| Crystal | Space group | Case | observed | Method | Remark | Result |
|---|---|---|---|---|---|---|
| KV5S8 | Cm | - | - | DFT (r2SCAN) | - | largest atomic moment 1.67 μB; magnetisation 0.09 T; lead of parallel spins over the best other order -20 meV per magnetic atom |
| NaV2SiO6 | Cc | - | - | r2SCAN+U | - | calculated band gap 0.7 eV |
| BaMgAsH | P31m | - | - | DFT (PBE) | - | calculated least direct gap 1.78 eV |
| ZrSiSb | P4/nmm | - | - | DFT (r2SCAN) | - | energy of formation -0.6 eV/atom |
| LiCr2O4 | C2/m | - | - | DFT (r2SCAN) | the magnetic order is undecided | net moment 0.7 μB/atom |
| Rb2CoPtF6 | P4/mmm | - | - | r2SCAN linear response, mean field | - | mean-field Néel temperature by linear response 644 K |
| Zr2Ta3B3N2 | Cmcm | - | - | DFT (PBE) | - | density 11.16 g/cm³; cohesive energy 7.78 eV/atom; states at Fermi level 0.24 per eV per atom |
| La6CoBi2 | P4/mnc | - | - | DFT (r2SCAN) | - | net moment 0.0 μB/atom |
| palladium diantimonide | Pa-3 | - | density = 8.625 g/cm³ (pyrite, 298 K) | DFT (r2SCAN) | - | density 8.37 g/cm³; energy above competing phases -41 meV/atom; cohesive energy 3.41 eV/atom; states at Fermi level 0.29 per eV per atom |
| Ta5Zn18 | P4/mmm | pH: 14 | - | a Pourbaix diagram (r2SCAN, with tabulated energies of ions and oxides) | - | driving force to decompose in water at pH 14 and 0 V 1.63 eV per atom; share of its atoms other than O and H that dissolve or leave as gas at pH 14 and 0 V 100 %; volume of the solids with oxygen that it turns into at pH 14 and 0 V, over its own 0.0 |
| SrMgSi | P-62m | - | - | LAK | - | volume 25 Å³/atom |
| Ba4Mo9S22 | Cm | - | - | r2SCAN+rVV10 | - | density 4.72 g/cm³; energy above competing phases 97 meV/atom; cohesive energy 4.96 eV/atom |
| RbLaF4 | P4/mmm | - | RbLaF4 (Pnma): volume = 16.84 Å³/atom (295 K, diffraction) | r2SCANh | - | volume 18 Å³/atom |
| zirconia | P4/nmm | - | ZrO2 (monoclinic, P21/c): smallest direct gap = 5.3 eV (electron energy loss spectroscopy) | DFT (PBE) | - | calculated least direct gap 2.86 eV |
| Cu4ThO8 | I4/mmm | - | - | DFT (r2SCAN) | - | volume 15 Å³/atom |
| KAcTe2 | Fm-3m | - | - | r2SCAN+rVV10 | - | volume 34 Å³/atom |
| Na2Pd2PtS4 | Immm | - | - | r2SCAN+rVV10 | - | volume 18 Å³/atom |
| cubic TlMnCl3 | Pm-3m | - | - | PBE+U | - | calculated least direct gap 4.19 eV |
| indium antimonide | - | - | density = 5.78 g/cm³ (300 K), cohesive energy = 523 kJ/mol (298 K, enthalpy of atomization at 25 C) | r2SCAN+rVV10 | - | density 5.67 g/cm³; energy above competing phases -183 meV/atom; cohesive energy 2.92 eV/atom |
| Ho2O3 | C2/m | - | Ho2O3 (Ia-3): volume = 14.91 Å³/atom (diffraction) | DFT (PBEsol) | - | volume 13 Å³/atom |
| RhGe2 | I4/mcm | no spin | - | DFT (r2SCAN) | - | density 8.76 g/cm³; cohesive energy 4.65 eV/atom; states at Fermi level 0.354 per eV per atom |
| A15 vanadium-gallium | - | - | density = 6.6 g/cm³ (A15 (Cr3Si type)) | DFT (r2SCAN) | - | density 6.62 g/cm³; cohesive energy 4.46 eV/atom; states at Fermi level 0.85 per eV per atom |
| CuMnF4 | I4/mcm | - | - | DFT (PBE) | - | density 4.62 g/cm³; energy above competing phases 103 meV/atom; cohesive energy 3.92 eV/atom |
| K2Pb2Se3 | I213 | - | - | r2SCAN+rVV10 | - | volume 30 Å³/atom |
| NaNbS2 | P63/mmc | - | - | DFT (r2SCAN) | - | calculated band gap 0.8 eV |
| NH4VHCl2 | Cmcm | - | - | r2SCAN+rVV10 | - | largest atomic moment 1.80 μB; magnetisation 0.00 T; lead of parallel spins over the best other order -266.8 meV per magnetic atom |
| LiVH4 | P4/mmm | - | - | DFT (r2SCAN) | - | calculated band gap 0.0 eV |
| Cr3MoO8 | P21/c | - | - | r2SCAN+U | - | volume 10 Å³/atom |
| Li6PN | R-3m | - | - | r2SCAN+rVV10 | - | energy of formation -0.5 eV/atom |
| Ho3AsS6 | R3 | - | - | r2SCAN+rVV10 | - | energy of formation -1.8 eV/atom |
| HgFeF6 | P-1 | - | - | DFT (r2SCAN) | - | density 5.51 g/cm³; energy above competing phases -20 meV/atom; cohesive energy 3.30 eV/atom |
| Ba2MnO4 | I4/mmm | - | - | r2SCAN+rVV10 | - | density 6.50 g/cm³; cohesive energy 5.50 eV/atom |